{"compound": "Ca2PN3", "space_group": "No. 64", "method": "PBEsol ΔSCF, scaled to measurement", "estimated energy of Ce³⁺'s lowest 4f-5d absorption [eV]": 2.31}